DFT results

r2SCAN+SOC predicts that Y4P3Sb (space group Cmmm) has an average volume per atom of 24.6 Å³/atom.

PET-MAD-S 1.6 (machine-learned potential) gives In3AlSb4 (indium aluminum antimonide) (space group R3m, no. 160) an average volume per atom of 33.5 Å³/atom.

CAM-B3LYP predicts that Ba2CuAuO4 (barium copper gold oxide) (space group C2/m, no. 12) has an average volume per atom of 17.6 Å³/atom.

PET-OMAD-S+D3(BJ) (machine-learned potential) gives WMo3Se8 (tungsten molybdenum selenide) (space group P-6m2, no. 187) (ε_[11-20] = +0.75%, uniaxial) an average volume per atom of 18.8 Å³/atom.

DFT-PBEsol gives Y4N2BrCl5 (space group Cm, no. 8) an average volume per atom of 22.7 Å³/atom.

DFT-r2SCAN gives rock-salt ZrC (space group Fm-3m) (+3% biaxial strain in the (110) plane) an average volume per atom of 13.7 Å³/atom. In the lab, unstrained ZrC (Fm-3m) shows a volume of 12.98 Å³/atom (298 K, diffraction).

DFT (LDA) predicts that HfZr3P4 (hafnium zirconium phosphide) (space group Pm-3m, no. 221) has an average volume per atom of 17.5 Å³/atom.

DFT-HSE06 gives LuGe2NbO8 (space group I-4, no. 82) an average volume per atom of 10.4 Å³/atom.

DFT (LDA) predicts that Co2AlSi2 (cobalt aluminum silicide) (space group P-3m1, no. 164) (biaxially strained by +3% in the (0001) plane) has an average volume per atom of 12.4 Å³/atom.

DFT (LDA) predicts that delafossite AgGaO2 (space group R-3m, no. 166) (ε_[11-20] = +2%, uniaxial) has an average volume per atom of 11.7 Å³/atom. Experiment gives unstrained AgGaO2 (Pna21) a volume of 13.59 Å³/atom (293 K, diffraction).

DFT-HSE06 gives the Nb-Pt-Al compound NbPtAl2 (space group P4/mmm, no. 123) an average volume per atom of 15.5 Å³/atom.

DFT-r2SCAN predicts that the Ta-Pd compound Ta5Pd (space group Cmmm, no. 65) has an average volume per atom of 17.4 Å³/atom.

DFT-r2SCAN predicts that Ga3NP2 (space group I-4m2) has an average volume per atom of 17.0 Å³/atom.

rigid-ion Morse (force field) predicts that Ba2SiO4 (space group I4/mmm, no. 139) has an average volume per atom of 14.2 Å³/atom. In experiments on Ba2SiO4 (Pnma), the volume is 15.84 Å³/atom (diffraction).

r2SCAN+rVV10 gives Zn4SiGeO8 (space group F-43m, no. 216) an average volume per atom of 9.9 Å³/atom.

revTPSS predicts that W2GaC (space group P63/mmc) (at 4.5 GPa) has an average volume per atom of 12.7 Å³/atom.

DFT-r2SCAN gives SrH2PbO2Cl2 (space group Cm) an average volume per atom of 17.8 Å³/atom.

r2SCAN+SOC predicts that TaWV2C4 (tantalum tungsten vanadium carbide) (space group P3m1, no. 156) has an average volume per atom of 10.1 Å³/atom.

DFT (LDA) predicts that Al2B3N5 (space group R3m, no. 160) (biaxially strained by -1.5% in the (0001) plane) has an average volume per atom of 7.3 Å³/atom.

DFT-r2SCAN gives Ru2TaNbN4 (ruthenium tantalum niobium nitride) (space group P3m1, no. 156) an average volume per atom of 12.5 Å³/atom.

DFT-PBEsol gives Na3AsS4 (space group I-43m) an average volume per atom of 21.4 Å³/atom.

DFT-r2SCAN predicts that the Zr-Mn-Fe-Ru compound Zr2MnFeRu4 (space group I4/mmm, no. 139) has an average volume per atom of 15.3 Å³/atom.

WC predicts that the Ti-In-Zn compound Ti2InZn (space group P4/mmm, no. 123) has an average volume per atom of 16.8 Å³/atom.

DFT-r2SCAN gives Mo3B4 (space group Immm) an average volume per atom of 9.6 Å³/atom.

PET-OMat-S (machine-learned potential) predicts that NiAu2CuSn2 (space group Immm) (+2.25% uniaxial strain along [001]) has an average volume per atom of 18.3 Å³/atom.

DFT-PBEsol gives NaCeOsH6 (sodium cerium osmium hydride) (space group F-43m, no. 216) (under an applied pressure of 8 GPa) an average volume per atom of 9.1 Å³/atom.

DFT-r2SCAN predicts that Ca4AsP11 (space group P1) (+1% biaxial strain in the (100) plane) has an average volume per atom of 22.8 Å³/atom.

WC predicts that MgCd2Se3 (magnesium cadmium selenide) (space group Cmc2_1, no. 36) has an average volume per atom of 27.4 Å³/atom.

r2SCAN+SOC predicts that the Ti-Mo-Zn compound Ti2MoZn (space group Fm-3m, no. 225) has an average volume per atom of 15.5 Å³/atom.

DFT-PBEsol predicts that the Sr-Pt-Al compound SrPtAl3 (space group I4mm, no. 107) has an average volume per atom of 20.4 Å³/atom.

vdW-DF predicts that pyrochlore-type Sc2Si2O7 has an average volume per atom of 9.6 Å³/atom. When Sc2Si2O7 (C2/m) is measured, the volume is 11.47 Å³/atom (diffraction).

PET-OMAD-S (machine-learned potential) predicts that the Ca-Cu-Au compound CaCu2Au3 (space group P6/mmm, no. 191) has an average volume per atom of 18.0 Å³/atom.